* Fe3Ni3Si2 (Pmmm), +2% biaxial strain in the (100) plane: LDA net magnetic moment μ 0.77 Bohr magnetons per atom
* orthorhombic manganese cobalt fluoride (MnCoF4) (Cmmm): GGA-PBEsol net magnetic moment μ 0.33 Bohr magnetons per atom
* monoclinic intermetallic Co5Ni (P2/m), -0.75% isotropic strain within the (001) plane: GGA-PBEsol net magnetic moment μ 1.45 Bohr magnetons per atom
* hexagonal intermetallic PdFe2 (P6_3/mmc): GGA-PBE net magnetic moment μ 2.01 Bohr magnetons per atom
* hexagonal RuAsBr (P-6m2), in the unit cell of MoAsBr: rev-vdW-DF2 net magnetic moment μ 0.45 Bohr magnetons per atom
* monoclinic Ca3MnSi2O8 (C2/c): PBE+U net magnetic moment μ 0.36 Bohr magnetons per atom
* SbCoO3 (Pnma): PBE+U net magnetic moment μ 0.00 Bohr magnetons per atom
* cubic molybdenum iron nitride (Mo3Fe3N) (Fd-3m): r2SCAN+rVV10 (remark: not the ground state) net magnetic moment μ 1.02 Bohr magnetons per atom
* trigonal barium nickel tin oxide (Ba5NiSn3O12) (P31m): PBE+U net magnetic moment μ 0.10 Bohr magnetons per atom
* triclinic HgV2P4O14 (P-1), -2% isotropic strain within the (010) plane: r²SCAN net magnetic moment μ 0.19 Bohr magnetons per atom
* tetragonal potassium cobalt manganese arsenide (KCoMnAs2) (I-4m2): GGA-PBEsol net magnetic moment μ 0.29 Bohr magnetons per atom
* tetragonal manganese platinum germanide (MnPtGe) (P4_2/mmc): GGA-PBEsol net magnetic moment μ 1.36 Bohr magnetons per atom [experiment: MnPtGe (P-62c): saturation moment per atom 1.1 μB (powder, 1.8 K, SQUID magnetometry)]
* cubic intermetallic Fe4Co3Ni (Im-3m), [111] axis strained uniaxially by +2%: GGA-PBE net magnetic moment μ 2.12 Bohr magnetons per atom
* orthorhombic intermetallic TaTiCo6Al4 (Pmm2): GGA-PBE net magnetic moment μ 0.25 Bohr magnetons per atom
* orthorhombic Fe4STe3 (Pmm2), +2% isotropic strain within the (100) plane: BLYP (remark: doubtful: it relaxed to a cell whose proportions differ from the given one's by over 8%) net magnetic moment μ 1.34 Bohr magnetons per atom
* tetragonal lead hafnium ruthenium oxide (Pb2HfRuO6) (P4mm), at 10 gigapascals: GGA-PBE net magnetic moment μ 0.14 Bohr magnetons per atom
* LiCaCrF6 (P-31c), spins alternating (0001) planes: GGA-PBEsol net magnetic moment μ 0.00 Bohr magnetons per atom
* PbCrSi (C2): SCAN net magnetic moment μ 0.98 Bohr magnetons per atom
* CsNi2F6 (Fd-3m): r²SCAN net magnetic moment μ 0.33 Bohr magnetons per atom
* orthorhombic vanadium manganese aluminum boride (VMnAl2B2) (Amm2), +2% isotropic strain within the (001) plane: LDA net magnetic moment μ 0.17 Bohr magnetons per atom
* tetragonal intermetallic PtNi2 (I4/mmm), in the unit cell of PtCu2: LDA net magnetic moment μ 0.56 Bohr magnetons per atom
* La2TiFeO6 (R-3), +1% biaxial strain in the (0001) plane: GGA-PBEsol net magnetic moment μ 0.40 Bohr magnetons per atom
* tetragonal perovskite SrRuO3 (I4/mcm), -2.4% biaxial strain in (100), no Poisson relaxation: GGA-PBE net magnetic moment μ 0.34 Bohr magnetons per atom [experiment: unstrained SrRuO3 (perovskite): saturation moment per atom 0.32 μB (approximate, ground state)]
* MnAl (Pm-3m), on the lattice of MnFe: GGA-PBEsol net magnetic moment μ 0.83 Bohr magnetons per atom
* monoclinic intermetallic Co2Ni (Cm), [001] axis strained uniaxially by +2%: r²SCAN net magnetic moment μ 1.45 Bohr magnetons per atom
* rhombohedral lithium magnesium manganese oxide (LiMg2Mn3O8) (R3m), at 15 gigapascals: r²SCAN net magnetic moment μ 0.57 Bohr magnetons per atom
* tetragonal intermetallic Mn2GaAl2Pb (P4mm), in the unit cell of Mn2GaAl2Ge: r2SCAN+rVV10 net magnetic moment μ 0.70 Bohr magnetons per atom
* triclinic rubidium manganese fluoride (Rb3MnF6) (P-1): PBE+U net magnetic moment μ 0.40 Bohr magnetons per atom
* orthorhombic intermetallic CoCu (Pmmn): GGA-PBEsol net magnetic moment μ 0.76 Bohr magnetons per atom
* orthorhombic manganese iron nickel boride (MnFe2NiB2) (Fmm2): LDA net magnetic moment μ 0.98 Bohr magnetons per atom
* cubic intermetallic Fe3Sn (Fm-3m): r²SCAN net magnetic moment μ 1.90 Bohr magnetons per atom [experiment: Fe3Sn (P63/mmc): net moment 1.7 μB/atom (at 2 K, by SQUID magnetometry, on a single crystal)]
* orthorhombic iron nickel oxide (Fe2Ni2O) (Cmmm), [001] axis strained uniaxially by +0.75%: GGA-PBE net magnetic moment μ 1.52 Bohr magnetons per atom